Computed values

[rev-vdW-DF2] Mo3WTe8 in Imm2, biaxially strained by +2% in the (010) plane, cell otherwise fixed (remark: doubtful): mean electron mass = 0.80 m_e
[PBEsol] Mn3Sn in P63/mmc, FM ordering (remark: doubtful): density of states within about 0.2 eV of the Fermi level = 0.978 states/eV per atom, spin polarisation near the Fermi level = 18.11 %
[LDA] K2ReF4Cl2 in P4/mmm: net moment = 0.34 μB/atom
[SevenNet-l3i5 (machine-learned potential)] Co3PtGeSi3 in R3: bulk modulus = 207 GPa
[LDA] Mo4RuCo in R-3m: volume = 15.7 Å³/atom
[PBE] Zn2NBr in Pnma, +2.4% biaxial strain in the (100) plane: longest distance from N to its first shell of neighbours = 1.953 Å, strain normal to the (100) plane = -1.785 %
[rev-vdW-DF2] HgZnSeTe in P3m1, +3% biaxial strain in the (11-20) plane, other dimensions held: mean in-plane stress, positive in tension = 2.698 GPa
[PBE] Cr2Mn3Fe in Amm2: volume = 11.2 Å³/atom
[PBE+D3(BJ)] Mo2S3Se in Pmc21: density = 5.683 g/cm³, mean distance to the nearest neighbour = 2.419 Å, lattice constant a = 3.179 Å, lattice constant b = 5.501 Å, lattice constant c = 12.26 Å
[r2SCAN] TaRu2IrO8 in Imm2, at 10 GPa: lattice constant a = 6.361 Å, lattice constant b = 6.477 Å, lattice constant c = 6.127 Å, density = 9.253 g/cm³, mean distance to the nearest neighbour = 1.945 Å
[PBEsol] Cd5Se4Te in I-4m2, lattice fixed to that of Hg5Se4Te: calculated band gap = 0.29 eV; vs measured: CdSe0.8Te0.2 (alloy, P63mc): band gap = 1.56 eV (film, optical absorption)
[PBEsol] Ru2CoNi in P2/m: mean distance from the Ru site to its 12 nearest neighbours = 2.569 Å
[PBE] rhombohedral barium titanate in R3m, +2% biaxial strain parallel to (0001): strain normal to the (0001) plane = -0.409 %
[r2SCAN] copper in Fm-3m: volume = 11.5 Å³/atom; vs measured: volume = 11.79 Å³/atom (293 K, diffraction)
[r2SCAN] In3GaNAs3 in Pmm2: volume = 23.3 Å³/atom
[PBEsol] WSi3O8 in C2: lattice constant a = 7.904 Å, lattice constant b = 6.240 Å, lattice constant c = 7.983 Å, density = 3.342 g/cm³, mean distance to the nearest neighbour = 1.644 Å, β of the conventional cell = 91.32 °
[PBEsol] InPS4 in I-4: shear modulus (Hill average) = 13.81 GPa, Young's modulus (Hill average) = 35.45 GPa, elastic constant C11 = 44.12 GPa, elastic constant C12 = 10.71 GPa, elastic constant C13 = 25.03 GPa; vs measured: C11 = 43.68 GPa (Brillouin scattering), C12 = 9.02 GPa (Brillouin scattering), C13 = 23.8 GPa (Brillouin scattering)
[PET-OMat-S (machine-learned potential)] Fe2CoPt5 in P4/mmm: energy of formation = -0.20 eV/atom
[LDA] GeSi7 in P-43m: lowest optical phonon at the zone centre (negative if imaginary) = 111.4 cm⁻¹
[r2SCAN] tellurium in Pm-3m: lattice constant a = 3.187 Å, density = 6.548 g/cm³, mean distance to the nearest neighbour = 3.187 Å, shortest distance from Te to its first shell of neighbours = 3.187 Å, longest distance from Te to its first shell of neighbours = 3.187 Å; vs measured: Te (hexagonal chains, P3121): density = 6.25 g/cm³ (298 K)
[PBE+D3] Li2N2S3O3 in C2, uniaxial [100] strain of -1% (remark: doubtful: the gap is so narrow that the bands may be inverted): mean electron mass = 1.20 m_e
[AM05] LiAgF2 in Cm, uniaxial [100] strain of -2.4% (remark: doubtful): hole mass (harmonic mean over directions) = 4.103 m_e
[PBE+D3(BJ)] WSSe in P-3m1, uniaxial [11-20] strain of +1.5%: lattice constant a = 3.221 Å, lattice constant c = 12.44 Å, density = 8.681 g/cm³, mean distance to the nearest neighbour = 2.449 Å, shortest distance from S to its first shell of neighbours = 2.409 Å, longest distance from S to its first shell of neighbours = 2.421 Å
[PBE] LaSc2BiO6 in R32: mean electron mass = 0.51 m_e
[PBE] In2Pd3Ge in R-3m: volume = 18.0 Å³/atom
[PBEsol] lithium aluminum hydride in P-43m, +0.75% biaxial strain parallel to (110): volume = 10.8 Å³/atom; vs measured: unstrained LiAlH4 (P21/c): volume = 11.47 Å³/atom (diffraction)
[PET-OMAD-S (machine-learned potential)] Mo3AlC2 in P63/mmc: volume = 12.1 Å³/atom
[RPBE] TaNbN2 in Pmma, +1% uniaxial strain along [010]: density of states within about 0.2 eV of the Fermi level = 0.192 states/eV per atom, energy relative to the unstrained cell = 1.533 meV/atom, uniaxial stress, positive in tension = 4.742 GPa
[PBE0@PBE] lead selenite, freestanding sheet, biaxial in-plane strain ε = -1.5%: electron affinity = 1.46 eV
[PBEsol] Ta2W2MoN5 in C2, P = 4 GPa: longest distance from N to its first shell of neighbours = 2.211 Å, change in volume = -1.017 %
[PBEsol] zinc-blende silver bromide: volume = 29.1 Å³/atom; vs measured: AgBr (Fm-3m): volume = 24.04 Å³/atom (diffraction)
[PBE] zirconium germanate in Cmmm: hole mass (harmonic mean over directions) = 1.769 m_e, shear modulus (Hill average) = 102.3 GPa, Young's modulus (Hill average) = 261.7 GPa, Poisson's ratio (Hill average) = 0.280, longitudinal speed of sound in a polycrystal = 7.800 km/s